Calculated properties

| compound | space group | case | functional | remark | result | experimental value |
|---|---|---|---|---|---|---|
| orthorhombic strontium carbonate (SrCO₃) | Pnma | - | PBE | - | density 3.285 g/cm³; mean distance to the nearest neighbour 1.543 Å; lattice constant a 7.133 Å; lattice constant b 9.007 Å; lattice constant c 4.645 Å; mean distance from the Sr site to its 6 nearest neighbours 2.549 Å | density 3.7 g/cm³ (288 to 298 K), a = 5.997, b = 5.09, c = 8.358 Å (diffraction, on the paper's own axes) |
| vacancy-ordered double perovskite cesium tin(IV) bromide | - | - | PBEsol | - | Poisson's ratio (Hill average) 0.266; longitudinal speed of sound in a polycrystal 2.058 km/s; transverse speed of sound in a polycrystal 1.162 km/s; elastic Debye temperature 117.6 K | - |
| monoclinic Sn₂Cu₃Ag₃ | Pm | -3% (001) biaxial strain, out-of-plane dimension fixed | PET-OMAD-S (machine-learned potential) | - | energy relative to the unstrained cell 22.68 meV/atom; mean in-plane stress, positive in tension -8.325 GPa | - |
| tetragonal ordered Ge₀.₂Si₀.₈C | I4̄ | - | PBE+D3(BJ) | doubtful | mean electron effective mass 0.30 m_e | - |
| cubic VLuO₃ | Pm3̄m | cell parameters taken from PrVO₃ | HSE06 | doubtful | largest spin moment on one atom 1.397 μB | unstrained VLuO3 (Pnma): ordered moment 1.2 μB (single crystal, for V, single-crystal neutron diffraction and spherical neutron polarimetry) |
| trigonal Cu₆SeS₅ | P3m1 | shear strain of +1.5% between the [0001] and [11̄00] directions | PBE | - | density of states within about 0.4 eV of the Fermi level 0.310 states/eV per atom | - |
| trigonal TiSi₂C₃ | P3m1 | at a pressure of 15 GPa | LDA | - | density of states within about 0.2 eV of the Fermi level 0.317 states/eV per atom | - |
| CdSb-type zinc monoantimonide | - | uniaxial strain ∥ [100]: +2%, transverse dimensions constant | HSE06 | - | calculated smallest direct gap 0.904 eV | - |